Simulation summary

With r2SCAN meta-GGA, we obtain for SnGe2Si5 (P3m1) a min. optical phonon freq. at Γ (imag. as negative) of 50.97 cm⁻¹.
Calculations on MgAs2 (Pna21) with r2SCAN meta-GGA yield a min. optical phonon freq. at Γ (imag. as negative) of 39.61 cm⁻¹, a mean electronic dielectric constant ε∞ of 7.823 and a directionally averaged long-wavelength refractive index of 2.797.
Calculations on Cs3Li3Sb2 (R-3m) with MACE-MPA-0 (machine-learned potential) yield a min. optical phonon freq. at Γ (imag. as negative) of 34.40 cm⁻¹.
With MACE-MPA-0+D3(BJ) (machine-learned potential), we obtain for AuCuK2O4 (Amm2) a min. optical phonon freq. at Γ (imag. as negative) of 77.99 cm⁻¹.
With DFT (PBEsol), we obtain for InNiPdSn2 (P3m1) (on the lattice of PdAuNiSn2) a min. optical phonon freq. at Γ (imag. as negative) of 80.19 cm⁻¹.
With PET-OMat-S (machine-learned potential), we obtain for Hf2RhZr (P4/mmm) a min. optical phonon freq. at Γ (imag. as negative) of 79.57 cm⁻¹.
With SevenNet-l3i5 (machine-learned potential), we obtain for AlGa2InSb4 (P-42m) a min. optical phonon freq. at Γ (imag. as negative) of 46.83 cm⁻¹.
Calculations on Hg4Mg2SSe4Te (C2/m) with r2SCAN meta-GGA yield a min. optical phonon freq. at Γ (imag. as negative) of -125.0 cm⁻¹.
Calculations on BiITe (P3m1) with r2SCAN+D3(BJ) yield a min. optical phonon freq. at Γ (imag. as negative) of 60.60 cm⁻¹ and a 300 K lattice thermal conductivity (LTC) transverse to the c axis of 3.016 W/m-K. In experiments on BiITe (P3m1), the thermal conductivity is 0.86 W/(m K) (in the basal plane, 295 K, less the electrons' part).
With DFT (PBEsol), we obtain for AsCuSeSi (R3m) a min. optical phonon freq. at Γ (imag. as negative) of 59.36 cm⁻¹.
Calculations on HfNb3Se6 (R-3) with DFT (PBEsol) yield a min. optical phonon freq. at Γ (imag. as negative) of 58.22 cm⁻¹.
With rVV10, we obtain for ReS3TeW (P3m1) a min. optical phonon freq. at Γ (imag. as negative) of 19.39 cm⁻¹.
With DFT (PBEsol), we obtain for Ca2NiPd (Fm-3m) (on the lattice of Ca2PtPd) a min. optical phonon freq. at Γ (imag. as negative) of 75.54 cm⁻¹.
With PET-OMat-S (machine-learned potential), we obtain for Cd2CsMg2P3 (P4mm) a min. optical phonon freq. at Γ (imag. as negative) of 33.87 cm⁻¹, a κl,avg (300 K) of 1.222 W/m-K, a 300 K lattice thermal conductivity (LTC) transverse to the c axis of 1.682 W/m-K, a lattice contribution to the c-axis thermal conductivity at 300 K of 0.301 W/m-K and a directionally averaged lattice thermal conductivity at 300 K without isotope scattering of 1.236 W/m-K.
Calculations on Bi4S3Te3 (Pmn2_1) (+0.75% shear strain between [010] and [100]) with r2SCAN+D3(BJ) yield a min. optical phonon freq. at Γ (imag. as negative) of 13.01 cm⁻¹.
With HSE06 hybrid DFT, we obtain for BaPdSiZn2 (I4mm) a min. optical phonon freq. at Γ (imag. as negative) of 83.37 cm⁻¹.
With PET-MAD-S 1.6 (machine-learned potential), we obtain for InNbO4 (P2/c) (+1.5% shear strain between [100] and [010]) a min. optical phonon freq. at Γ (imag. as negative) of 115.3 cm⁻¹.
Calculations on Al4As2NP (P3m1) with DFT (PBEsol) yield a min. optical phonon freq. at Γ (imag. as negative) of 50.91 cm⁻¹.
With DFT (PBEsol), we obtain for Mo4W5 (I4/mmm) (-3% biaxial strain in the (100) plane) a min. optical phonon freq. at Γ (imag. as negative) of 117.7 cm⁻¹.
With r2SCAN meta-GGA, we obtain for Br6Rb2Ru (Fm-3m) (remark: doubtful: the run may have ended in a false, metastable or unconverged electronic or spin state) a min. optical phonon freq. at Γ (imag. as negative) of -136.2 cm⁻¹.
With HSE06+D3, we obtain for CaI6MgV (P312) (+1% biaxial strain in the (0001) plane) a min. optical phonon freq. at Γ (imag. as negative) of 45.04 cm⁻¹.
Calculations on Al3BGaP5 (R3m) (+2% biaxial strain in the (0001) plane, other dimensions held) with r2SCAN meta-GGA yield a min. optical phonon freq. at Γ (imag. as negative) of 71.44 cm⁻¹.
With r2SCAN+rVV10, we obtain for Cd2ClI5Mn (Cm) (+1.5% uniaxial strain along [100]) a min. optical phonon freq. at Γ (imag. as negative) of 37.75 cm⁻¹.
Calculations on LiLuNiSn (F-43m) (-2% biaxial strain in the (001) plane) with DFT-LDA yield a min. optical phonon freq. at Γ (imag. as negative) of 147.9 cm⁻¹.
With r2SCAN meta-GGA, we obtain for MgSeO4 (Cmcm) a min. optical phonon freq. at Γ (imag. as negative) of 122.1 cm⁻¹, a κl,avg (300 K) of 8.749 W/m-K and a directionally averaged lattice thermal conductivity at 300 K without isotope scattering of 8.878 W/m-K.
With DFT (PBEsol), we obtain for CdPb3S6Sn2 (C2/m) a min. optical phonon freq. at Γ (imag. as negative) of 33.39 cm⁻¹.
Calculations on WC-type TeZr (+0.75% uniaxial strain along [11-20]) with WC yield a min. optical phonon freq. at Γ (imag. as negative) of 200.1 cm⁻¹.
With DFT (PBEsol), we obtain for NaTl2TaO4 (Cm) a min. optical phonon freq. at Γ (imag. as negative) of 36.62 cm⁻¹, a mean electronic dielectric constant ε∞ of 4.537 and a directionally averaged long-wavelength refractive index of 2.130.
With PET-OMat-S+D3(BJ) (machine-learned potential), we obtain for KSTl (P2_1/m) a min. optical phonon freq. at Γ (imag. as negative) of 45.90 cm⁻¹.
With DFT (PBEsol), we obtain for CaCdNi2 (R-3m) (on the lattice of BaNi2Cd) a min. optical phonon freq. at Γ (imag. as negative) of 63.90 cm⁻¹.
Calculations on HfMo2O8 (P-3m1) (-1.2% biaxial strain in the (0001) plane) with HSE06+D3 yield a min. optical phonon freq. at Γ (imag. as negative) of 28.45 cm⁻¹.
With PET-OMat-S (machine-learned potential), we obtain for BeCd3STe3 (R3m) a min. optical phonon freq. at Γ (imag. as negative) of 27.11 cm⁻¹.